First-principles data

## lithium triniobate (P21/c)
TASK results
calculated energy gap: 4.05 eV
lab value: band gap = 3.71 eV (powder, diffuse reflectance)